rhombohedral Hg2OS in R3m, rhombohedral by r2SCAN+rVV10 → volume 26.4 Å³ per atom
Li2Ti3VN6 in Pm by DFT-r2SCAN → volume 10.8 Å³ per atom
rhombohedral PbSn3S4 in R3, rhombohedral, non-spin-polarized by r2SCAN+rVV10 → volume 26.1 Å³ per atom
Bi3GaSe6 in Pm by r2SCAN+rVV10 → volume 28.9 Å³ per atom
monoclinic Sc3In2N5 in Pm, monoclinic by DFT-r2SCAN → volume 13.0 Å³ per atom
NaSbF6 in Fm-3m by DFT-r2SCAN → volume 18.0 Å³ per atom [observed: volume = 17.13 Å³/atom (diffraction)]
cubic Th3Pt4Sb4 in P-43m, cubic by DFT-r2SCAN → volume 27.9 Å³ per atom
orthorhombic CoP in Pnma, orthorhombic by DFT-r2SCAN → volume 11.3 Å³ per atom [observed: volume = 11.66 Å³/atom (diffraction)]
triclinic Sc2ZrTaN5 in P-1, triclinic by DFT-r2SCAN → volume 11.4 Å³ per atom
Cu7Sn in Pmmn, no spin by DFT-r2SCAN → volume 12.8 Å³ per atom
cubic Si4CF12 in I23, cubic by rev-vdW-DF2 → volume 15.6 Å³ per atom
tetragonal Cs4AuSn3 in I-4, tetragonal by DFT-r2SCAN → volume 44.9 Å³ per atom
Cu2Sb-type MnFeAs by DFT-r2SCAN → volume 14.6 Å³ per atom [observed: volume = 14.00 Å³/atom (diffraction)]
triclinic Mg4In2O6(O2) in P-1, triclinic by DFT-r2SCAN → volume 11.6 Å³ per atom
rhombohedral GaSn2Sb in R-3m, rhombohedral by r2SCAN+rVV10 → volume 25.4 Å³ per atom
trigonal NiGaTe2 in P3m1, trigonal by r2SCAN+rVV10 → volume 24.3 Å³ per atom
monoclinic Bi2IrSe5 in C2/m, monoclinic by r2SCAN+rVV10 → volume 25.9 Å³ per atom
cubic NaHg4SbTe3 in P-43m, cubic by r2SCAN+rVV10 → volume 32.5 Å³ per atom
tetragonal SmMnGaAlGe in P4/nmm, tetragonal by DFT-r2SCAN → volume 18.9 Å³ per atom
LiYTeS in P3m1 by r2SCAN+rVV10 → volume 26.3 Å³ per atom
Ni2SeS in P-4 by r2SCAN+rVV10 → volume 15.5 Å³ per atom
triclinic MnCu4C2S2 in P1, triclinic by r2SCAN+rVV10 → volume 14.2 Å³ per atom
monoclinic GeW2O7 in P2_1, monoclinic by r2SCAN+U+rVV10 → volume 10.9 Å³ per atom
HfTa2O7 in Ima2 by r2SCAN+rVV10 → volume 12.1 Å³ per atom
triclinic Ag2ZnSnS3 in P1, triclinic by r2SCAN+rVV10 → volume 21.3 Å³ per atom
monoclinic SrTiNb2N5 in C2/m, monoclinic by DFT-r2SCAN → volume 13.1 Å³ per atom
tetragonal Ru2TeO6 in P4_2/mnm, tetragonal by DFT-HSE06 → volume 10.9 Å³ per atom
rhombohedral La3Ru7 in R-3m, rhombohedral by DFT-r2SCAN → volume 18.6 Å³ per atom
InGa3Se6 in P32 by r2SCAN+rVV10 → volume 25.7 Å³ per atom
cubic ReTeS in F-43m, cubic by r2SCAN+rVV10 → volume 21.3 Å³ per atom [observed: volume = 21.19 Å³/atom (diffraction)]
CrVSiO5 in C2/c by DFT-r2SCAN → volume 11.0 Å³ per atom
rhombohedral Y2NiRuHg2Zn6 in R3m, rhombohedral by DFT-r2SCAN → volume 16.6 Å³ per atom